Calculated properties

AlCu5Pt4 [P-1], Li-for-Cu substitution (LiCu) (next to 2 Al, 6 Cu and 4 Pt), 1 out of 15 by DFT (r2SCAN) => unit-cell edge length a 4.409 Å, lattice parameter b 5.271 Å, length of lattice vector c 6.165 Å, average distance from the dopant site to its 12 nearest neighbors 2.652 Å, per-atom volume change ΔV/V0 0.162 %
Co3AsO8 [R-3m] by DFT (r2SCAN) => unit-cell edge length a 5.587 Å, length of lattice vector c 13.68 Å
Ti2B3 [Cmcm] by DFT (r2SCAN) => unit-cell edge length a 3.238 Å, lattice parameter b 18.99 Å, length of lattice vector c 3.032 Å
trirutile zinc tantalate, Cd-for-Ta substitution (CdTa), 1 out of 8 by DFT (r2SCAN) => unit-cell edge length a 4.752 Å, length of lattice vector c 9.262 Å, average distance from the dopant site to its 6 nearest neighbors 2.175 Å, per-atom volume change ΔV/V0 1.321 %
MgCd2HgS4 [I-42m], Be substituting for Mg, 1 in 4 by DFT (r2SCAN) => unit-cell edge length a 5.778 Å, length of lattice vector c 11.55 Å, average distance from the dopant site to its 4 nearest neighbors 2.164 Å, per-atom volume change ΔV/V0 -2.818 %
K2BaThS4 [P2/m], Br substituting for S (next to 2 Ba, 3 K and 1 Th), 1 in 16 by DFT (r2SCAN) => unit-cell edge length a 7.716 Å, lattice parameter b 4.318 Å, length of lattice vector c 7.764 Å, average distance from the dopant site to its 6 nearest neighbors 3.271 Å, per-atom volume change ΔV/V0 0.187 %
FeTaGe [P-62m] by DFT (r2SCAN) (remark: doubtful: the cells may be in different spin or electronic states, so their differences needn't come from the stated change) => unit-cell edge length a 6.197 Å, length of lattice vector c 3.749 Å
IrFe3Sc2 [R-3m] by DFT (r2SCAN) => unit-cell edge length a 4.998 Å, length of lattice vector c 12.70 Å
SnSc4C2Sb [P-6m2] by DFT (r2SCAN) => unit-cell edge length a 3.403 Å, length of lattice vector c 14.51 Å
Sc2GeSe [R-3m] by DFT-PBEsol => unit-cell edge length a 3.820 Å, length of lattice vector c 19.09 Å, volumetric mass density 4.988 g/cm^3, average nearest-neighbor distance 2.702 Å, avg. distance from Ge to its 6 NNs 2.684 Å
Pt5Y4Ca, slab model of the (101) surface, film thickness ~10 Å, {510}-oriented with respect to the parent cubic axes by DFT-PBEsol => unit-cell edge length a 3.454 Å, lattice parameter b 17.62 Å, average nearest-neighbor distance 2.811 Å, geometric thickness (center to center of the outermost atoms) 8.947 Å
WLuO4Cl [P-1] by DFT-PBEsol => unit-cell edge length a 6.029 Å, lattice parameter b 6.699 Å, length of lattice vector c 6.731 Å [observed: a = 5.929, c = 6.844 Å (single crystal, single-crystal X-ray diffraction, on the paper's own axes)]
AsSBr [P21/m], Si-for-As substitution (SiAs), 1 out of 8 by r2SCAN+D3(BJ) => unit-cell edge length a 6.283 Å, lattice parameter b 3.735 Å, length of lattice vector c 6.579 Å, average distance from the dopant site to its 6 nearest neighbors 2.607 Å, per-atom volume change ΔV/V0 0.823 %
Bi2AcLi3 [P-3m1] by hybrid DFT (HSE06) => unit-cell edge length a 4.781 Å, length of lattice vector c 7.782 Å, volumetric mass density 7.177 g/cm^3, average nearest-neighbor distance 2.975 Å, shortest interatomic distance 2.860 Å
Al3Sc2YN6 [P-3m1] by DFT-PBEsol => unit-cell edge length a 3.069 Å, length of lattice vector c 15.07 Å
AlGaInAs3 [P3m1], Sn-for-As substitution (SnAs) (next to 1 Al and 3 Ga), 1 out of 12 by DFT (r2SCAN) => unit-cell edge length a 4.129 Å, length of lattice vector c 10.23 Å, average distance from the dopant site to its 4 nearest neighbors 2.614 Å, per-atom volume change ΔV/V0 2.191 %